| formula | symmetry | system | functional | remark | result | experiment |
|---|---|---|---|---|---|---|
| matlockite (PbFCl) | P4/nmm | at a pressure of 1 GPa | PET-OMat-S (machine-learned potential) | - | cell volume per atom 20.7 A^3/atom | PbFCl (P4/nmm) at ambient pressure: volume = 20.32 Å³/atom (diffraction) |
| KAgH2O2 | Pm | - | revPBE | doubtful: it includes the strain energy of another functional's geometry | heat of formation -0.78 eV per atom | - |
| LaLuO3 | Pnma | +3% uniaxial strain along [001] | PBE0@PBE | - | computed band gap E_g 8.03 eV | unstrained LaLuO3 (perovskite, Pnma): optical gap = 5.6 eV |
| FeRhPtAl | Pmmm | +3% uniaxial strain along [010] | DFT-PBEsol | - | a-axis lattice constant 3.328 angstrom; unit-cell parameter b 4.115 angstrom; lattice constant c 3.979 angstrom; mass per unit volume 11.61 g/cm3; mean nearest-neighbour distance 2.594 angstrom; minimum first-shell coordination distance d_min of Pt 2.594 angstrom | - |
| 1T-SnSSe | - | (0001)-plane biaxial strain: +1.6%, cell clamped out of plane | PBE+D3 | - | strain energy E_s 5.259 meV per atom; avg. in-plane stress (+ = tension) 2.041 GPa | - |
| GaAlNSb | P3m1 | - | DFT-PBE | - | mean density of states in a window of roughly ±0.2 eV centred on E_F 0.230 states/eV per atom; Fermi velocity averaged over the Fermi surface 8.927 10⁵ m/s | - |
| LiBaScTeO6 | F-43m | - | LDA+U | - | m_h* (harmonic average over directions) 0.906 m0 | - |
| CdZnF4 | I41/amd | - | DFT-PBE | - | a-axis lattice constant 5.310 angstrom; lattice constant c 10.52 angstrom; mass per unit volume 5.682 g/cm3; mean nearest-neighbour distance 2.259 angstrom | - |